Simulation summary

## ZnSiN2 [I-42d, tetragonal], In-on-Zn substitution (InZn), 1 out of 8
HSE06 results
theoretical largest Eg near the Fermi energy: 4.006 eV
theoretical occupied-unoccupied gap: 0.000 eV

## LiAlP2S6, two-dimensional crystal
sX-LDA results
theoretical largest Eg near the Fermi energy: 3.464 eV
theoretical occupied-unoccupied gap: 3.464 eV

## high-pressure delta-V2O5, Cl-on-O substitution (Cl_O) (site 1 of 3), Cl doping level: 3.33%
DD-PBE0 results
theoretical largest Eg near the Fermi energy: 1.506 eV
maximum atom-resolved spin moment: 0.462 Bohr magnetons
measured: undoped V2O5 (orthorhombic Pmmn): optical gap 2.11 eV (powder, 300 K, UV-vis diffuse reflectance)

## α-YSF [P4/nmm, tetragonal]
r2SCAN results
theoretical largest Eg near the Fermi energy: 1.770 eV
theoretical occupied-unoccupied gap: 1.770 eV

## CdZn2S3 [Cm, monoclinic], Al-on-Cd substitution (AlCd) (site 2 of 2), 1 out of 6
HSE06 results
theoretical largest Eg near the Fermi energy: 2.821 eV
theoretical occupied-unoccupied gap: 0.000 eV

## Sr3Ga3Ge2NbO14 [P321, trigonal], Co-on-Ga substitution (CoGa), 1 out of 6
SCAN+rVV10 results
theoretical largest Eg near the Fermi energy: 1.255 eV
theoretical occupied-unoccupied gap: 1.255 eV

## Zn2MnPN4 [Fmm2, orthorhombic], In-on-Zn substitution (InZn), 1 out of 8
r2SCANh results
theoretical largest Eg near the Fermi energy: 1.483 eV
theoretical occupied-unoccupied gap: 0.000 eV

## NaCrSe2 [R3m, rhombohedral]
optB88-vdW results
theoretical largest Eg near the Fermi energy: 0.738 eV
theoretical occupied-unoccupied gap: 0.738 eV

## MgAgAs-type TiPtGe, Pd-on-Ge substitution (PdGe), 1 out of 8
WC results
theoretical largest Eg near the Fermi energy: 0.281 eV
theoretical occupied-unoccupied gap: 0.000 eV

## Nb3Sb2Te5 [I-43m, cubic]
PBEsol results
theoretical largest Eg near the Fermi energy: 0.851 eV
theoretical occupied-unoccupied gap: 0.851 eV

## Y2S3 [Pnma], As substituting for S (5-fold site), 8.33% As
HSE12s results
theoretical largest Eg near the Fermi energy: 0.493 eV
theoretical occupied-unoccupied gap: 0.493 eV
net spin magnetic moment per cell: 1 Bohr magnetons
maximum atom-resolved spin moment: 0.490 Bohr magnetons
measured: undoped Y2S3 (monoclinic, P21/m): band gap 2.58 eV

## AgAuS2 [P-1, triclinic], Zn-on-Ag substitution (ZnAg), 1 out of 9
HSE06 results
theoretical largest Eg near the Fermi energy: 0.995 eV

## tetragonal AgGaS2
HSE12 results
theoretical largest Eg near the Fermi energy: 2.640 eV
theoretical occupied-unoccupied gap: 2.640 eV
measured: band gap 2.6 eV

## HgCoC4N4S4 [C2, monoclinic]
PBEsol+U results
theoretical largest Eg near the Fermi energy: 2.219 eV
theoretical occupied-unoccupied gap: 2.219 eV

## NbOI3 [C2], Zr substituting for Nb, 1 in 6
SCAN+rVV10 results
theoretical largest Eg near the Fermi energy: 0.891 eV
theoretical occupied-unoccupied gap: 0.000 eV

## Al7PSb6 [I-4m2, tetragonal]
HSE06 results
theoretical largest Eg near the Fermi energy: 1.449 eV
theoretical occupied-unoccupied gap: 1.449 eV

## ordered Ge0.5Si0.5O2 [P222_1, orthorhombic]
HSE06 results
theoretical largest Eg near the Fermi energy: 6.516 eV
theoretical occupied-unoccupied gap: 6.516 eV

## stannite-type Cu2CdSiTe4, Hf-on-Cd substitution (HfCd), 1 out of 4
HSE06 results
theoretical largest Eg near the Fermi energy: 0.394 eV
theoretical occupied-unoccupied gap: 0.000 eV
maximum atom-resolved spin moment: 0.000 Bohr magnetons

## PbTiO3 [P2_1/m, monoclinic], neutral O vacancy (VO) (1-fold site), 30-atom simulation cell
HSE06 results
theoretical largest Eg near the Fermi energy: 2.170 eV
theoretical occupied-unoccupied gap: 1.517 eV

## CdZn5S2Se4 [P3m1, trigonal]
HSE06 results
theoretical largest Eg near the Fermi energy: 2.379 eV
theoretical occupied-unoccupied gap: 2.379 eV

## Sc3In3Ga2N8 [Cm]
TASK results
theoretical largest Eg near the Fermi energy: 2.175 eV
theoretical occupied-unoccupied gap: 2.175 eV

## TiSn3S8 [P3m1, trigonal], neutral S on the Sn site (SSn) (site 3 of 3), 48-atom simulation cell
HSE06+D3(BJ) results
remark: doubtful: the cells may differ in a second way, such as a distortion that only some of them made, so their differences needn't come from the stated change
theoretical largest Eg near the Fermi energy: 1.422 eV
theoretical occupied-unoccupied gap: 1.422 eV

## orthorhombic SrHfO3 [Pnma, orthorhombic], K-on-Sr substitution (KSr), 1 out of 8
SCAN+rVV10 results
theoretical largest Eg near the Fermi energy: 4.580 eV
theoretical occupied-unoccupied gap: 0.000 eV
measured: SrHfO3 (Pnma): band gap 6.1 eV (film, spectroscopic ellipsometry)

## MgGe2I6 [P-1]
HSE06 results
theoretical largest Eg near the Fermi energy: 2.957 eV
theoretical occupied-unoccupied gap: 2.957 eV